Computed values

Q: What does PBEsol+DMFT at 600 K, paramagnetic give for CoLi2O6Te (P1) (double counting: following, kelvin: 600)?
A: The gap of the paramagnet by DMFT is 0.7 eV, the paramagnet's largest lasting local moment along one axis by DMFT is 1.0 μB and the largest instantaneous local moment along one axis by DMFT is 1.54 μB.

Task: estimate the DFT (r2SCAN) result for Co2EuGe2 (I4/mmm).
Answer: volume 16.5 Å³ per atom

Task: estimate the DFT-PBE result for Al3Pd2Sm (P6/mmm) (remark: 4f moments left out).
Answer: net magnetic moment 0.00 μB per atom
In experiments on Al3Pd2Sm (P6/mmm), the saturation moment per atom is 0.02667 μB (single crystal, 1.9 K, SQUID magnetometry).

Task: estimate the r²SCAN+rVV10 result for Fe2Ga3S7 (P1).
Answer: net magnetic moment 0.00 μB per atom

Task: estimate the DFT (r2SCAN) result for AlO4P (I-43m).
Answer: net magnetic moment 0.00 μB per atom

Task: estimate the DFT (r2SCAN) result for C2LiTi3 (P6_3/mmc) (without spin polarization).
Answer: formation energy -0.63 eV per atom

Task: estimate the DFT (r2SCAN) result for Gd2YH4 (R-3m).
Answer: formation energy -0.62 eV per atom

Q: What does DFT-PBE give for BaMgPb (P4/nmm)?
A: The volume is 34.8 Å³ per atom.

Q: What does DFT (r2SCAN) give for In3Ni2Tm (Imm2) (remark: 4f moments left out)?
A: The net magnetic moment is 0.00 μB per atom.

Task: estimate the hybrid DFT (HSE06) result for InNaO6Si2 (C2/c).
Answer: net magnetic moment 0.00 μB per atom

Task: estimate the DFT-PBE result for O4VZn2 (Imma).
Answer: formation energy -1.76 eV per atom

Q: What does DFT (r2SCAN) give for Sr2HfZrO6 (Fm-3m)?
A: The formation energy is -3.58 eV per atom.